Computed values

Within r²SCAN, Sc11Fe4 in Fm-3m, No. 225 is found to have a magnetization M of 0.14 μ_B/atom. Within r²SCAN, LiAc2NbO6 in P21/c, No. 14 is found to have a cell volume per atom of 13.4 A^3/atom. Ca2Mg3In2 in C2/m, No. 12 was studied in r²SCAN, where its average QTAIM atomic volume of Ca equals 16.9 Å³, its average QTAIM atomic volume of Mg equals 16.6 Å³ and its average QTAIM atomic volume of In equals 54.9 Å³. Within r²SCAN, IrB3 in P-6m2, No. 187 is found to have an unscreened intraband plasma energy of 7.13 eV, a minimum unscreened plasma energy over polarizations of 5.25 eV, an energy of the lowest plasmon mode of 2.72 eV, a width of the transparency window above the plasmon of 0.00 eV, a −ε′/ε″ (633 nm) of 0.63 and a solar absorptance αs (opaque) of 42 %. CsIn3Cl8 in P-3m1, No. 164 was studied in r²SCAN+rVV10, where its hole effective mass in the ab plane equals 4.0 m_e and its hole effective mass along the c axis equals 24 m_e. Zr4Fe2In5 in P2/m, No. 10 was studied in r²SCAN, where its number of electrons in occupied 4d states per Zr atom equals 3.1, its centroid of the occupied Zr 4d PDOS (EF = 0) equals -1.95 eV, its number of electrons in occupied 3d states per Fe atom equals 6.8, its centroid of the occupied Fe 3d PDOS (EF = 0) equals -1.98 eV, its number of electrons in occupied 5s states per In atom equals 1.1 and its centroid of the occupied In 5s PDOS (EF = 0) equals -5.86 eV. Within r²SCAN, Mg2MnSc2S6 in C2/m, No. 12 is found to have an electron m* at 2° relative to [101] of 0.54 m_e, an electron effective mass along [010] of 0.62 m_e and an electron m* at 2° relative to [10−1] of 2.0 m_e. Y5Sn3P in P63/mcm, No. 193 was studied in r²SCAN, where its (ρλ)_max (worst transport axis) equals 249 ×10⁻¹⁶ Ω m². Within r²SCAN, Y2CuAu in P21/m, No. 11 is found to have a plasma frequency ωp of 3.37 eV, a square root of the mean-square Fermi velocity of 3.61 ×10⁵ m/s, a λ × ρ0 of 16.9 ×10⁻¹⁶ Ω m², a minimum unscreened plasma frequency of 3.00 eV, a maximum plasma energy ħω_p of 3.54 eV and a best-axis ρλ of 15.4 ×10⁻¹⁶ Ω m². C5H12BaCl2O11P2 in C2/m, No. 12 was studied in r²SCAN+rVV10, where its electric field gradient Vzz at Ba equals -4.25 ×10²¹ V/m², its ηQ(Ba) equals 0.76, its unsigned quadrupole coupling constant (QCC) of Ba equals 24.3 MHz, its highest ν_NQR(Ba) equals 13.3 MHz, its electric field gradient Vzz at Cl equals 38.7 ×10²¹ V/m² and its ηQ(Cl) equals 0.01. Within r²SCAN, RbNdMo2O8 in Pbcn is found to have a cell volume per atom of 17.0 A^3/atom. In the lab, it shows a volume of 16.66 Å³/atom (diffraction). Within r²SCAN, Y6Pt2C in P21/c, No. 14 is found to have a modulus of elasticity in shear of 24.2 GPa, a Young modulus of 64.8 GPa, a Poisson's ratio of 0.34, a density of 6.97 g/cm³, a bulk modulus −V(∂P/∂V) of 64.6 GPa and a universal anisotropy of 0.90. Co3Rh in P63/mmc, No. 194 was studied in r²SCAN, where its imaginary part of the interband dielectric function at 0.5 eV equals 47, its imaginary part of the interband dielectric function at 0.75 eV equals 31, its imaginary part of the interband dielectric function at 1 eV equals 28, its imaginary part of the interband dielectric function at 1.25 eV equals 39, its imaginary part of the interband dielectric function at 1.5 eV equals 54 and its imaginary part of the interband dielectric function at 2 eV equals 40. Within r²SCAN+U, Rb3Li2NpCl9 in P-3m1, No. 164 is found to have a cell volume per atom of 28.2 A^3/atom. Within r²SCAN, Pd9AgSb2 in P4/mmm, No. 123 is found to have an electric field gradient Vzz at Ag of 1.01 ×10²¹ V/m², a ηQ(Ag) of 0.00, an electric field gradient Vzz at Sb of -2.50 ×10²¹ V/m², a ηQ(Sb) of 0.00, an unsigned quadrupole coupling constant (QCC) of Sb of 32.9 MHz and a highest ν_NQR(Sb) of 9.86 MHz. Within r²SCAN, MgZrRhZn in F-43m, No. 216 is found to have a N(EF) of 0.62 per eV per atom. Within r²SCAN, Sr2MnPt4Ge3 in P-4m2, No. 115 is found to have a number of electrons in occupied 4p states per Ge atom of 3.1 and a centroid of the occupied Ge 4p PDOS (EF = 0) of -3.69 eV. Within r²SCAN+U, Rb8Co3O8 in C2/m, No. 12 is found to have an effective hole mass along a direction tilted 2° from the c axis of 8.2 m_e. Within r²SCAN, Ba6RhPd3 in P21/c, No. 14 is found to have an electric field gradient Vzz at Rh of -1.96 ×10²¹ V/m² and a ηQ(Rh) of 0.66. Within r²SCAN, MoCrAs2 in Imm2, No. 44 is found to have a magnetization M of 0.00 μ_B/atom. Within r²SCAN, CeEr3S6 in P21/m, No. 11 is found to have a mean Bader charge on cerium atoms of 1.90 e, a mean Bader charge on erbium atoms of 1.98 e and a mean Bader charge on sulfur atoms of -1.31 e. Sr4YMg5 in P4/mmm, No. 123 was studied in r²SCAN, where its enthalpy of formation equals -0.05 eV/atom. Within r²SCAN+rVV10, Tl6I5Br in C2/m is found to have a hole effective mass along a direction 4° from [10−1] of 0.38 m_e, a hole effective mass along a direction 4° from [101] of 0.41 m_e and an effective mass of holes in the b direction of 0.44 m_e. K3UV2Se6 in C2/m, No. 12 was studied in r²SCAN+rVV10, where its dNN(V–Se) equals 2.66 Å, its dNN(U–Se) equals 2.80 Å and its dNN(K–Se) equals 3.16 Å.